Sb8Se6Te3S3, sheet
functional: DFT (PBE)
remark: doubtful: it includes the strain energy of another functional's geometry
formation energy per atom: -0.1 eV atom⁻¹

(11-20) CuNbO3 surface in #167, 7.7 Å thick layer
functional: DFT (PBEsol)
electron affinity: 4.7 eV

TiO2 (titanium(IV) oxide) in #62
functional: DFT (PBEsol)
lattice parameter a: 5.910 Å
lattice parameter b: 3.718 Å
c-axis length: 9.008 Å
mass per unit volume: 2.679 g/cm3
average distance from each atom to its closest neighbor: 1.822 Å
shortest interatomic distance: 1.767 Å
experiment: TiO2 (phase not stated): density 4.24 g/cm³ (given as specific gravity)

ScInN2 in #10, O_{N} center (site 3 of 4), site fraction 1/12
functional: DFT-LDA
remark: doubtful: it includes the strain energy of another functional's geometry
ΔE_sub: -2.2 eV

(0001) quartz-type germanium oxide surface, 9.6 Å thick layer
functional: DFT (PBE)
E_vac − E_VBM: 8.2 eV

Na4AgCl5 in C2/m, Te substituting for Cl (site 3 of 3), 1 in 15
functional: DFT-LDA
net μ_spin per cell: 1 μB
maximum site-projected spin moment: 0.196 μB

Cd3ZnSe2Te2 in #156, Cd_{Se}⁰ center (next to 1 Cd and 3 Zn), 32-atom simulation cell, with respect to the elemental phases
functional: r2SCAN meta-GGA
defect formation enthalpy ΔH_f: 3.5 eV

GaAlO3 in Cm, Cd substituting for Ga (4-fold site), 1 in 6
functional: r2SCAN meta-GGA
remark: doubtful: it includes the strain energy of another functional's geometry
ΔE_sub: 5.2 eV

Sr3ZrHfTiO9 in #38
functional: r2SCAN meta-GGA
mean atomic volume: 13 Å³ per atom

HfMo2Si6 in C222, (001) surface, 6.5 Å film
functional: r2SCAN meta-GGA
electron work function: 4.1 eV

WMo2Si6 in #21
functional: mBJ
calculated occupied-unoccupied gap: 0.000 eV

(001) rock salt hafnium(III) nitride surface, 13.6 Å thick layer
functional: DFT (PBEsol)
electron work function: 2.5 eV
experiment: HfN (Fm-3m): work function 3.7 eV

CrSiTe3 (chromium silicon tritelluride) in #148, sheet, 1L
functional: r²SCAN+D3(BJ)
calculated electronic band gap: 0.7 eV
experiment: bulk CrSiTe3 (layered rhombohedral R-3): band gap 0.4 eV (single crystal, 300 K, UV-visible absorption)

(100) Be3Ni surface in #139, 9.4 Å thick layer
functional: DFT (PBEsol)
average distance from each atom to its closest neighbor: 2.181 Å
extent of the slab's atomic coordinates along the surface normal: 7.745 Å
shortest interatomic distance: 2.147 Å

NbWC in #156
functional: DFT-LDA
electronic density of states near the Fermi level (within about 0.2 eV): 0.360 states/eV per atom
mean Fermi velocity ⟨v_F⟩: 6.293 10⁵ m/s

orthorhombic platinum monosilicide
functional: DFT (PBEsol)
electronic density of states near the Fermi level (within about 0.4 eV): 0.244 states/eV per atom

Mg3ZnSe3S in #38
functional: DFT (PBEsol)
frequency of the highest optical mode at Γ in the computed cell: 326.0 cm-1

TiTaSi2 in P-6m2, neutral Ta-on-Ti antisite, 36-atom cell
functional: optB88-vdW
electronic density of states near the Fermi level (within about 0.4 eV): 0.479 states/eV per atom

ZrTi2 in P-6m2, (11-20) surface, 11.7 Å film
functional: SevenNet-l3i5 (machine-learned potential)
surface formation energy: 1.2 J/m2

YScGaN3 in P3m1, Pb substituting for Ga, 1 in 4
functional: DFT-LDA
calculated maximum bandgap in the neighbourhood of the Fermi energy: 0.699 eV
calculated occupied-unoccupied gap: 0.000 eV

Gd3Sc4InO12 in #156
functional: B3LYP
calculated electronic band gap: 3.7 eV

(111) fcc palladium surface, 11.2 Å thick layer
functional: DFT-LDA
remark: doubtful: it includes the strain energy of another functional's geometry
surface formation energy: 1.9 J/m2
experiment: Pd (fcc, Fm-3m): mean surface energy 2.1 J/m²

(100) Ga4AlP5 surface in #119, 5.8 Å thick layer
functional: PBE+D3(BJ)
electron affinity: 5.1 eV

Pb4SnSeTe2S2 in #44
functional: PET-MAD-S 1.6 (machine-learned potential)
remark: doubtful: the cell and its end members may not have kept one structure
formation energy referenced to the Imm2 phases of Pb4SnSeTe4 and Pb4SnSeS4: 37.89 meV atom⁻¹